DFT results

Q: What does DFT-r2SCAN give for tetragonal WBaSe₄ (I4₁/a, no. 88) (remark: doubtful)?
A: The mean electronic relative permittivity is 6.104 and the long-wavelength refractive index (mean over directions) is 2.471.

Q: What does DFT-PBEsol give for tetragonal SnAl₄SiS₂ (I4̄, no. 82) (remark: doubtful)?
A: The mean electronic relative permittivity is 12.00 and the long-wavelength refractive index (mean over directions) is 3.464.

Task: estimate the DFT (LDA) result for delafossite CuAlO2 (R-3m).
Answer: mean electronic relative permittivity 5.580, long-wavelength refractive index (mean over directions) 2.362 and birefringence (extraordinary less ordinary index) -0.329
In the lab, it shows an electronic permittivity of 3.6 (single crystal, along c, refractive index from interference fringes).

Task: estimate the DFT-r2SCAN result for tetragonal PtTl₂Br₄Cl₂ (I4/mmm, no. 139).
Answer: mean electronic relative permittivity 4.632 and long-wavelength refractive index (mean over directions) 2.152

Task: estimate the DFT-r2SCAN result for trigonal Zn₃HgCd₂S₆ (P3m1, no. 156) (biaxially strained by +2% in the (101̄0) plane, cell otherwise fixed) (remark: doubtful).
Answer: mean electronic relative permittivity 6.016 and long-wavelength refractive index (mean over directions) 2.453

Task: estimate the DFT-PBEsol result for monoclinic Ag₂B₂Te₃Se (C2, no. 5) (remark: doubtful).
Answer: mean electronic relative permittivity 11.55 and long-wavelength refractive index (mean over directions) 3.399

Task: estimate the DFT-PBEsol result for trigonal Mg₆Se₅O (P31m, no. 157).
Answer: mean electronic relative permittivity 4.858, mean lattice thermal conductivity at 300 K 5.022 W/(m K), lattice thermal conductivity across the c axis at 300 K 4.851 W/(m K), lattice thermal conductivity along the c axis at 300 K 5.363 W/(m K), mean lattice thermal conductivity at 300 K with a single isotope of each element 5.184 W/(m K) and long-wavelength refractive index (mean over directions) 2.204

Q: What does DFT-PBEsol give for tetragonal ordered Cd₀.₈Zn₀.₂Se (I4̄m2, no. 119) (remark: doubtful)?
A: The mean electronic relative permittivity is 8.069, the mean lattice thermal conductivity at 300 K is 5.101 W/(m K), the lattice thermal conductivity across the c axis at 300 K is 5.505 W/(m K), the mean lattice thermal conductivity at 300 K with a single isotope of each element is 5.190 W/(m K) and the long-wavelength refractive index (mean over directions) is 2.841.

Q: What does DFT-r2SCAN give for rhombohedral BiInCs₂I₆ (R3̄, no. 148) (remark: doubtful)?
A: The mean electronic relative permittivity is 6.749 and the long-wavelength refractive index (mean over directions) is 2.598.

Q: What does DFT-PBEsol give for orthorhombic Sn₂Mg₂SSe₃ (Pmm2, no. 25) (remark: doubtful)?
A: The mean electronic relative permittivity is 14.32 and the long-wavelength refractive index (mean over directions) is 3.784.

Task: estimate the DFT (LDA) result for tetragonal Sr₂SbBr (I4₁/amd, no. 141) (remark: doubtful).
Answer: mean electronic relative permittivity 8.171 and long-wavelength refractive index (mean over directions) 2.858

Q: What does r2SCAN+D3(BJ) give for RbCdYBr5Cl (P1) (+1% uniaxial strain along [001])?
A: The mean electronic relative permittivity is 2.856 and the long-wavelength refractive index (mean over directions) is 1.690.

Q: What does DFT-PBEsol give for monoclinic SrAl₂O₄ (strontium monoaluminate) (C2, no. 5)?
A: The mean electronic relative permittivity is 2.960 and the long-wavelength refractive index (mean over directions) is 1.720.
As measured, SrAl2O4 (P21) has a refractive index of 1.649 (at 589 nm, least principal value).

Task: estimate the EV93 result for tetragonal MgGa₂Se₄ (magnesium gallium selenide) (I4̄2m, no. 121).
Answer: mean electronic relative permittivity 5.877 and long-wavelength refractive index (mean over directions) 2.424

Task: estimate the DFT-r2SCAN result for monoclinic PbCaK₂O₄ (P2/m, no. 10).
Answer: mean electronic relative permittivity 3.810 and long-wavelength refractive index (mean over directions) 1.952

Task: estimate the DFT-PBEsol result for MgSbS2I (C2/m).
Answer: mean electronic relative permittivity 8.726 and long-wavelength refractive index (mean over directions) 2.954

Task: estimate the DFT-r2SCAN result for tetragonal PbSr₄TeSe₄ (I4/m, no. 87).
Answer: mean electronic relative permittivity 6.517, long-wavelength refractive index (mean over directions) 2.553 and birefringence (extraordinary less ordinary index) 0.454

Q: What does HLE16 give for monoclinic Co₂P₂SeS (P2₁, no. 4) (remark: doubtful)?
A: The mean electronic relative permittivity is 26.68 and the long-wavelength refractive index (mean over directions) is 5.165.

Task: estimate the r2SCAN+D3(BJ)-ATM result for tetragonal Hg₂LiBSe₄ (I4̄, no. 82) (under biaxial strain of +1.5% in the (001) plane) (remark: doubtful).
Answer: mean electronic relative permittivity 8.632 and long-wavelength refractive index (mean over directions) 2.938

Q: What does DFT-r2SCAN give for monoclinic Bi₂Au₂RbCs₃ (Pm, no. 6) (remark: doubtful)?
A: The mean electronic relative permittivity is 7.157 and the long-wavelength refractive index (mean over directions) is 2.675.

Q: What does DFT-PBEsol give for orthorhombic CdSrBaAs₂ (Cmc2₁, no. 36) (same cell size and shape as BaSrMgAs₂) (remark: doubtful)?
A: The mean electronic relative permittivity is 11.04 and the long-wavelength refractive index (mean over directions) is 3.322.

Task: estimate the N12 result for monoclinic Ag₂Ba₂S₂Se (C2/m, no. 12) (remark: doubtful).
Answer: mean electronic relative permittivity 6.334 and long-wavelength refractive index (mean over directions) 2.517

Task: estimate the DFT-PBEsol result for tetragonal OsAgCsO₄ (I4̄, no. 82) (remark: doubtful).
Answer: mean electronic relative permittivity 4.202 and long-wavelength refractive index (mean over directions) 2.050

Q: What does DFT-PBEsol give for cubic ordered Al₀.₇₅In₀.₂₅N (P4̄3m, no. 215)?
A: The mean electronic relative permittivity is 5.358, the long-wavelength refractive index (mean over directions) is 2.315 and the birefringence (extraordinary less ordinary index) is 0.000.